DFT results

RbSrSb (space group P4/nmm) by r2SCAN meta-GGA => bulk modulus 16 GPa
Rh2CaO4 (space group Fd-3m) by r2SCAN meta-GGA => shear modulus 30 GPa, Young's modulus 85 GPa
Sr4CdSi7 (space group C2) by anisotropic Eliashberg theory in r²SCAN => superconducting temperature by anisotropic Eliashberg theory in r2SCAN, with any correction for spin-orbit coupling 0.7 K
Ta2Sc2SrBa3O12 (space group Pn-3m) by HSEsol => electronic permittivity 4.26, lowest optical vibration at Γ 47 cm⁻¹, highest vibration at Γ, with the longitudinal shift 860 cm⁻¹, least principal static permittivity 45.3, mean frequency of the polar vibrations 101 cm⁻¹
CdMg2Cu2Te4 (10-14) (space group P-3m1) by r²SCAN+rVV10 => surface energy 0.39 J/m2
tungsten hemiboride (112) (space group I4/mcm) by r2SCAN meta-GGA => surface energy 3.55 J/m2
Cu7Na9O8 (space group Amm2) by r²SCAN+U => net moment 0.00 μB/atom
Al6Tl8Si6O24BrF (space group P23), temperature: 300 by Boltzmann equation in PET-MAD, on a structure that the potential relaxed and DFT didn't => mean lattice thermal conductivity at 300 K by the Boltzmann equation in a learned potential 1.07 W/(m K), lattice thermal conductivity in its best direction at 300 K by the Boltzmann equation in a learned potential 1.07 W/(m K), lattice thermal conductivity in its worst direction at 300 K by the Boltzmann equation in a learned potential 1.07 W/(m K), ratio of the best direction's lattice thermal conductivity to the worst's at 300 K by the Boltzmann equation in a learned potential 1.00, mean lattice thermal conductivity with one isotope of each element at 300 K by the Boltzmann equation in a learned potential 1.07 W/(m K), mean width of the phonons, as a share of their frequency, at 300 K by the Boltzmann equation in a learned potential 6.40 %
Ti5Mg13O12N6 (space group C2/m) by r2SCAN meta-GGA => contrast of the reflectance between polarisations at 555 nm 52 points
garnet-type Mo2Lu3Li3O12, temperature: 300 by Boltzmann equation in r²SCAN+U => mean lattice thermal conductivity in r2SCAN+U at 300 K 1.61 W/(m K), lattice thermal conductivity in its worst direction at 300 K by the Boltzmann equation in r2SCAN+U 1.61 W/(m K), ratio of the best direction's lattice thermal conductivity to the worst's at 300 K by the Boltzmann equation in r2SCAN+U 1.00, mean width of the phonons, as a share of their frequency, in r2SCAN+U at 300 K 7.7 %, share of the lattice thermal conductivity that is tunnelling between modes at 300 K by the Boltzmann equation in r2SCAN+U 60.77 %
CuNi2Sr2 (space group P-3m1) by r2SCAN meta-GGA => net moment 0.00 μB/atom
Zn3Pt3TiHf2 (101) (space group Pnma) by r2SCAN meta-GGA => work function 4.22 eV
AgCsSe (11-24) (space group P63/mmc) by r²SCAN+rVV10 => surface energy 0.37 J/m2
Al4Au4Ba3 (space group Immm), spin-orbit: if heavy by Eliashberg theory (on r²SCAN's linear response, with PBEsol's spin-orbit correction) => coherence length without defects in r2SCAN, with any correction for spin-orbit coupling 199 nm, product of λ and the phonons' mean square energy in r2SCAN, with any correction for spin-orbit coupling 125 meV²
NaBiSb (space group P-6m2) by r²SCAN+rVV10 => density 6.79 g/cm³, energy above competing phases 123 meV/atom, cohesive energy 2.32 eV/atom, states at Fermi level 0.41 per eV per atom
monoclinic calcium pyroniobate by HSE06 hybrid DFT => volume 12.7 Å³/atom; vs experiment: volume 12.75 Å³/atom (diffraction)
Rh4ZrSc3AsTe3 (space group P-43m) by r2SCAN meta-GGA => density 7.52 g/cm³, energy above competing phases 47 meV/atom, cohesive energy 5.23 eV/atom
Ba8Au4AsP3 (space group Pm-3m) by r²SCAN+rVV10 => energy of formation -1.08 eV/atom
Ba3Ti3O12B2 (space group P-62m) by r²SCAN, of the electrons alone, at long wavelengths => birefringence 0.176, refractive index 2.142
InMg2LiS4 (space group P2/m) by HSE06 hybrid DFT => computed band gap 1.25 eV
SbNOF6 (space group P-1) by r²SCAN+rVV10 => density 3.61 g/cm³, energy above competing phases -63 meV/atom, cohesive energy 3.68 eV/atom
Ti4Sr4O11 (space group P4/mmm) by r2SCAN meta-GGA => density 4.99 g/cm³, energy above competing phases 8 meV/atom, cohesive energy 6.35 eV/atom, states at Fermi level 0.21 per eV per atom
triiron aluminide (space group I4/mmm) by r2SCAN meta-GGA => volume 12.1 Å³/atom
Mg3Rb2Te4 (space group Pm) by r²SCAN, of the electrons alone, at long wavelengths => birefringence 0.120, refractive index 2.127
CuBF5 (space group P21/c) by r2SCAN meta-GGA => largest atomic moment 0.75 μB, magnetisation 0.00 T, lead of parallel spins over the best other order -22 meV per magnetic atom
ZrPt2O4 (101) (space group I41/a) by r2SCAN meta-GGA => surface energy 0.92 J/m2
Hf2YbSmSi8C3N11 (space group P1) by r2SCAN meta-GGA => lattice thermal conductivity along a at 300 K by the Boltzmann equation in r2SCAN 2.05 W/(m K), lattice thermal conductivity along b at 300 K by the Boltzmann equation in r2SCAN 2.04 W/(m K), lattice thermal conductivity along c at 300 K by the Boltzmann equation in r2SCAN 1.73 W/(m K), free path beyond which half of the heat is carried at 300 K by the Boltzmann equation in r2SCAN 2.4 nm, mean lattice thermal conductivity with one isotope of each element at 300 K by the Boltzmann equation in r2SCAN 1.97 W/(m K), share of the heat-carrying phonons' scattering that is by four-phonon collisions at 300 K by the Boltzmann equation in r2SCAN 10.1 %
scandium monosulphide (space group P-6m2) by r2SCAN meta-GGA => volume 17.9 Å³/atom; vs experiment: ScS (Fm-3m): volume 17.23 Å³/atom (diffraction)
CdBeSi2P4 (space group I-4) by HSE06 hybrid DFT => net moment 0.00 μB/atom
LiCdAl3Sb4 (space group P-42m) by r²SCAN+rVV10 with the gap of HSE06, with independent particles => film's extinction coefficient k at 365 nm 1.74, film's refractive index n at 365 nm 4.78
Ta2Li2OSeF8 (space group P4/n) by r²SCANh => computed band gap 3.98 eV
Be2GeSiN4 (space group P-4m2), temperature: 300 by HSE06 hybrid DFT => lattice thermal conductivity in its best direction at 300 K by the Boltzmann equation in HSE06 188.55 W/(m K), mean lattice thermal conductivity with one isotope of each element at 300 K by the Boltzmann equation in HSE06 180.44 W/(m K), share of the heat-carrying phonons' scattering that is by four-phonon collisions at 300 K by the Boltzmann equation in HSE06 2.0 %, free path beyond which half of the heat is carried at 300 K by the Boltzmann equation in HSE06 107.0 nm, lattice thermal conductivity along a at 300 K by the Boltzmann equation in HSE06 188.55 W/(m K), lattice thermal conductivity along b at 300 K by the Boltzmann equation in HSE06 188.55 W/(m K)